DFT results

Compound & Space group & System & Method & λe-ph & Electron MFP at 300 K [nm] & observed \\
\hline
rock salt tin antimonide & Fm-3m & - & DFT-r2SCAN & 0.625 & 9.692 & SnSb (alloy, R-3m): electron–phonon coupling constant = 0.52 (by McMillan's formula, inverted McMillan formula) \\
nickel disilicide (NiSi2) & Fm-3m & - & DFT-PBEsol & 0.271 & 13.35 & - \\
NaCl-type indium monotelluride & - & 4 GPa & DFT-r2SCAN & 0.572 & 8.001 & InTe (cubic rocksalt, Fm-3m) at ambient pressure: electron–phonon coupling constant = 0.63 (by McMillan's formula, specific heat with McMillan formula) \\
beta-lithium aluminide & Fd-3m & 5 GPa & DFT-r2SCAN & 0.193 & 17.63 & - \\